Computed values

According to revTPSS, a neutral Ta-on-W antisite in W<sub>2</sub>TaC<sub>3</sub> (space group P-6m2) (24-site supercell, all Δμ = 0 relative to the elemental phases) (remark: doubtful: it includes the strain energy of another functional's geometry) has a defect formation energy of 0.01 eV.

According to MACE-MPA-0 (machine-learned potential), Al2GaN3 (space group Cmc21) has a S-wave velocity of the polycrystalline material of 5.067 km s⁻¹ and an elastic Debye temperature θ<sub>D</sub> of 752.4 K.

In experiments on SnS (Pnma), a = 11.201, b = 3.988, c = 4.332 Å (powder XRD, on the paper's own axes). According to r2SCAN, α-tin monosulfide has a length of lattice vector a of 11.38 Å, a unit cell dimension b of 3.956 Å and a c of 4.549 Å.

According to r2SCAN, HfZrO4 (space group P-4m2) has an electron effective mass m* of 0.90 m0.

According to PBEsol, a neutral Si monovacancy in ZrCo<sub>2</sub>Si<sub>2</sub> (space group I4/mmm) (25-site supercell, all Δμ = 0 relative to the elemental phases) has a defect formation energy of 3.85 eV.

At the PBE level, Al<sub>2</sub>SbAs (space group P-4m2) shows a length of lattice vector a of 4.231 Å and a c of 5.981 Å.

According to r2SCAN, a (100)-oriented surface of NiLaSi (space group I4<sub>1</sub>md) (10.5 Å thick) has a surface energy σ of 1.38 J/m^2.

At the PBE level, the (11-20) surface of TaNbC2 (space group P-6m2) (7.4 Å film) shows a mean nearest-neighbour distance of 2.086 Å, a separation of the film's two opposite outermost atomic planes of 6.013 Å and a minimum nearest-neighbour distance of 2.025 Å.

At the PET-OMat-S (machine-learned potential) level, a (100)-oriented surface of Pb<sub>7</sub>La<sub>3</sub> (space group Cmmm) (4.8 Å thick) shows a surface energy σ of 0.61 J/m^2.

According to PBE+D3(BJ), Sb<sub>8</sub>Se<sub>5</sub>STe<sub>6</sub> (space group P1) has a volume per atom of 28.9 Å3/atom.

At the PBEsol level, a substitutional S impurity at the Cl site (site 2 of 4) in potassium tetrachloroferrate(III) (space group P2<sub>1</sub>/c) (1-in-16 replacement) shows a ΔE<sub>sub</sub> of 2.19 eV.

According to PBEsol, Ni<sub>2</sub>CoTi<sub>3</sub>GeSi<sub>2</sub> (space group Pm) has a Co–neighbour distance averaged over the 12 closest atoms of 2.611 Å and a Ni–neighbour distance averaged over the 12 closest atoms of 2.630 Å.

According to r2SCAN, a neutral Si monovacancy (6-fold site) in GeSi<sub>5</sub>N<sub>8</sub> (space group R-3m) (periodic cell with 28 atoms) has a net spin magnetisation per cell of 3.994 μ_B and a highest spin moment of any atom of 0.485 μ_B.

At the r2SCAN level, a (100)-oriented surface of Al<sub>2</sub>GaN<sub>2</sub>As (space group I-4m2) (6.8 Å thick) shows a vacuum work function of 3.50 eV.

Experimentally, GaS (3-layer polytype, R3m) has a band gap of 2.53 eV (nanostructure, optical). According to HSE06@PBE, gallium(II) sulfide (space group R3m) has a calculated band gap of 2.22 eV.

When IrO2 (P42/mnm) is measured, a = 4.49, c = 3.14 Å (rutile). According to r2SCAN, IrO2 (space group P42/mnm) has a length of lattice vector a of 4.506 Å and a c of 3.179 Å.